According to MACE-MPA-0 (machine-learned potential), the neutral nitrogen vacancy (next to 5 Nb and 1 Ta) in orthorhombic ordered Ta0.25Nb0.75N (Pmm2) (32-atom simulation cell, with respect to the elemental phases) has a formation energy of 3.35 eV.
At the HSE06@PBE level, In substituting for Ga (next to 4 As) in Ga3Al2P3As2 (Cm) (1 in 9) shows a calculated widest DOS gap near the Fermi level EF of 1.764 eV and a calculated HOMO-LUMO energy gap ΔEHL of 1.764 eV.
According to r2SCAN, the (110) surface of fluorite-type CoSi2 (Fm-3m) (7.5 Å film) has a surface energy of 1.94 J m⁻².
According to PBEsol, the neutral arsenic vacancy (site 1 of 4) in monoclinic ordered InP0.2As0.8 (Cm) (30-atom simulation cell, with respect to the elemental phases) (remark: doubtful) has a formation energy of 2.37 eV.
At the MACE-MPA-0 (machine-learned potential) level, the (11-20) surface of BiGaO3 (R3c) (5.5 Å film) shows a surface energy of 0.54 J m⁻².
At the PBE+D3(BJ) level, a neutral sulfur antisite on the molybdenum site in hexagonal MoWS2Se2 (P-6m2) (supercell of 24 atoms) shows a mean radial displacement of the defect's first coordination shell (positive outward) of 0.041 Å and a largest host-atom relaxation distance of 0.097 Å.
At the revPBE+D3(BJ) level, the (100) surface of MgSiO3 (C2/m) (20.7 Å film) shows a calculated band gap of 3.24 eV. In experiments on bulk MgSiO3 (enstatite, Pbca), the band gap is 8.8 eV (300 K, normal-incidence specular reflectance).
According to r2SCAN+SOC, the (101) facet of C16 RhZr2 (8.4 Å thick layer) has a calculated band gap of 0.00 eV. In the lab, bulk RhZr2 (I4/mcm) shows a band gap of 0 eV (a metal, no gap).
At the PBE level, Pb3HgSeTe3 (Amm2) (remark: doubtful: so small a gap may close between the k-points) shows a calculated band gap of 0.02 eV.
At the PBE level, a neutral Ti vacancy (4-fold site) in Ti2Ni2AlP (R3m) (24-atom cell, from the pure elements) shows a formation energy of 3.11 eV.
According to r2SCAN, P substituting for N (site 3 of 4) in Hf4Ti3N7 (R-3m) (4.76% P) has a lattice parameter a of 3.156 Å, a lattice constant c of 53.70 Å, a mean dopant–neighbour distance over the 6 closest atoms of 2.414 Å and a ΔV_atom/V_atom of 2.716 %.
At the PBE level, the (110) facet of cubic NbC (F-43m) (3.4 Å thick layer) shows an avg. NN distance rNN of 2.009 Å, a geometric slab thickness excluding atomic radii of 1.740 Å and a minimum nearest-neighbour distance of 2.009 Å.
According to PBEsol, a neutral Zr vacancy in HfZrNi2Al2 (P-62m) (36-atom cell, from the pure elements) has a formation energy of 3.62 eV.
At the r2SCAN level, the (010) surface of Ti3CoPd2Ge3 (Amm2) (11.5 Å film) shows a surface energy of 2.05 J m⁻².
At the revPBE level, a silicon dopant on an arsenic site (next to 1 Al and 3 In) in monoclinic Al2GaIn2As5 (Cm) (sublattice concentration 1/15) (remark: doubtful) shows a net spin magnetisation per cell of 0.006 μ_B and a largest local magnetic moment (spin contribution) of 0.001 μ_B.
According to PW91, FeB-type HfSi (Pnma) has a D(E) averaged from about 0.2 eV below to about 0.2 eV above EF of 0.215 states/eV per atom.
At the PBEsol level, the (0001) facet of D019 SnNi3 (6.3 Å thick layer) (remark: doubtful) shows a D(E) averaged from about 0.2 eV below to about 0.2 eV above EF of 1.046 states/eV per atom.
At the PBE level, a sheet of Bi2Sb2SeTe5 shows a lattice parameter a of 4.322 Å, a cell parameter along the b axis of 7.502 Å and a thickness d from the bottommost to the topmost atom of 7.445 Å.
According to PET-MAD-S 1.6 (machine-learned potential), rhombohedral MoSi7C8 (R3m) has a modulus of rigidity (Hill average) of 146.6 GPa, a Hill Young's modulus EH of 355.7 GPa, an elastic tensor component C11 of 427.8 GPa, an elastic tensor component C12 of 113.8 GPa, an elastic tensor component C13 of 73.86 GPa and an elastic tensor component C33 of 481.5 GPa.
According to WC, the (11-20) surface of wurtzite InP (P63mc) (8.4 Å film) has a calculated band gap of 1.42 eV. In the lab, InP (P63mc) shows a band gap of 1.42 eV (nanostructure, 300 K, photoluminescence).
At the PBE level, the neutral phosphorus vacancy in chalcopyrite MgSiP2 (I-42d) (supercell of 32 atoms) shows a net spin magnetisation per cell of 0.925 μ_B and a largest local magnetic moment (spin contribution) of 0.095 μ_B.
According to PBE, the (11-20) facet of rhombohedral Ni4Pt2Fe (R-3m) (6.6 Å thick layer) has a work function φ of 4.70 eV.
At the PBEsol level, a (110)-oriented film of InN (thickness ≈ 11 Å, Sc substituted for the outermost In) shows an ionization potential of 3.53 eV.
According to PBE, monoclinic ordered NiAl1.5In1.5 (P2/m) has a D(E) averaged from about 0.4 eV below to about 0.4 eV above EF of 0.400 states/eV per atom.